crystal	space group	case	theory	remark	result	observed
RuWO5	Amm2	+0.75% biaxial strain in the (010) plane	DFT-PBEsol	-	cell volume per atom 13 Å³ per atom	-
InNb₆Si	Pm3̄, no. 200	-	DFT-PBEsol	-	density 8.457 g/cm³; ⟨d_NN⟩ 2.583 Å; lattice parameter a 5.161 Å; mean Si-site bond distance (CN = 12) 2.864 Å	-
SnPtLu	P6̄2m, no. 189	biaxial ε_∥ = +2%, (0001) plane	PET-MAD-S 1.6 (machine-learned potential)	-	strain energy E_s 6.926 meV atom⁻¹; mean in-plane stress σ_∥ (positive = tensile) 2.609 GPa	-
GeSi3	P-4m2	+1.5% biaxial strain in the (100) plane	DFT-PBE	-	lowest optical phonon frequency at Γ (imaginary shown as negative) 126.3 cm⁻¹	-
WTi	Cmmm, no. 65	-	DFT-r2SCAN	-	lowest optical phonon frequency at Γ (imaginary shown as negative) 149.5 cm⁻¹	-
Ga₂SbP₂As	Imm2, no. 44	-	PET-OMat-S (machine-learned potential)	-	K_0 43 GPa	-
Sn₃Ge₂SiN₈	Pm, no. 6	biaxial ε_∥ = +1%, (001) plane	PET-OMat-S (machine-learned potential)	-	cell volume per atom 15 Å³ per atom	-
NiAgSrP₂	I4̄m2, no. 119	-	DFT-PBE	-	electronic DOS in a window of about ±0.2 eV centered on the Fermi energy 0.299 states/eV per atom	-
H₄FeMnO₄	P2/m, no. 10	-	DFT (LDA)	not the ground state	highest spin magnetic moment among all atomic sites 4.465 μB	-
cubic perovskite AlLaO₃	-	biaxial ε_∥ = +2.4%, (001) plane	r2SCAN+rVV10	-	average electron effective mass 0.53 m_e	-
Pt2RhCu9	P4/mmm	-	PW91	-	cell volume per atom 13 Å³ per atom	-
Sn₆Ni₄Er	I4̄2m, no. 121	-	DFT-PBE	-	lattice parameter a 6.792 Å; c-axis lattice parameter 9.430 Å	-
AlGaP₂	P3m1, no. 156	+1.5% axial strain in the [0001] direction	DFT (LDA)	-	cell volume per atom 20 Å³ per atom	-
cubic perovskite NbKO₃	-	+2.25% biaxial strain in (001), no Poisson relaxation	AM05	-	strain energy E_s 16.80 meV atom⁻¹; mean in-plane stress σ_∥ (positive = tensile) 9.494 GPa	-
NbScC₂	P4/mmm, no. 123	-	DFT-r2SCAN	-	electronic DOS in a window of about ±0.2 eV centered on the Fermi energy 0.159 states/eV per atom; mean magnitude of the group velocity on the Fermi surface 5.066 10⁵ m/s	-
La2ZnTi3O10	I-4m2	+1.6% biaxial strain in the (110) plane	PET-OMAD-S (machine-learned potential)	-	strain energy E_s 3.983 meV atom⁻¹; mean in-plane stress σ_∥ (positive = tensile) 3.244 GPa	-
MoWTe₄	-	two-dimensional (2D) nanosheet, uniaxial strain of +2% parallel to the shortest primitive vector	DFT-PBE	-	DOS at E_F 0.135 states/eV per atom	-
BiLiO₃	R3̄, no. 148	-	DFT-r2SCAN	-	cell volume per atom 12 Å³ per atom	-
Sr2HfPbO6	Fm-3m	-	RPBE	-	average electron effective mass 0.32 m_e	-
RuO2	P42/mnm	at 6 GPa	DFT (LDA)	-	cell volume per atom 10 Å³ per atom	RuO2 (P42/mnm) at ambient pressure: volume 10.46 Å³/atom (diffraction)
GeZrO3	Amm2	-	DFT-PBEsol	-	lowest optical phonon frequency at Γ (imaginary shown as negative) -209.2 cm⁻¹	-
ZrO₂	P4₂/nmc, no. 137	-	DFT-HSE06	-	calculated min. direct gap 5.796 eV	ZrO2 (tetragonal, P42/nmc): smallest direct gap 5.87 eV (film, nanostructure, 5 nm layers in Al2O3 nanolaminate, Al2O3 absorption subtracted, optical transmission and reflection)
Ca₃SiSe	Imma, no. 74	biaxial ε_∥ = -2%, (001) plane	DFT-r2SCAN	-	average electron effective mass 0.58 m_e	-
ZrSiC₂	Cm, no. 8	-3% strain along [001], no Poisson relaxation	GLLB-SC	-	calculated bandgap 0.5 eV	-
B2 PdCa	-	-	DFT-PBE	-	electronic DOS in a window of about ±0.2 eV centered on the Fermi energy 0.406 states/eV per atom; Drude plasma energy ħω_p averaged over directions 4.677 eV; ρ_0λ averaged over transport directions 16.82 10⁻¹⁶ Ω m²	-
WTeMoO9	P3m1	-	DFT-PBE	-	calculated min. direct gap 1.550 eV	-
Sn₄Pt	Ccce, no. 68	biaxial ε_∥ = +1.5%, (001) plane	rSCAN	-	electronic DOS in a window of about ±0.2 eV centered on the Fermi energy 0.320 states/eV per atom; strain energy E_s 4.199 meV atom⁻¹; mean in-plane stress σ_∥ (positive = tensile) 1.797 GPa	-
η-Sn₄Au	Ccce, no. 68	-	DFT-PBEsol	-	electronic DOS in a window of about ±0.2 eV centered on the Fermi energy 0.439 states/eV per atom	-
SrIn2Ta2O9	I4/mmm	at 4 GPa	DFT-PBEsol	-	cell volume per atom 13 Å³ per atom	-
Bi₄Sb₂Te₉	-	two-dimensional (2D) nanosheet	DFT-PBE	-	conduction band minimum below the vacuum level 3.8 eV	-
MoWO₆	Pmm2, no. 25	-	SevenNet-0 (machine-learned potential)	-	lowest optical phonon frequency at Γ (imaginary shown as negative) -189.4 cm⁻¹	-
ZrTiPTe₂	-	two-dimensional (2D) nanosheet	DFT-PBEsol	-	WF 5.0 eV	-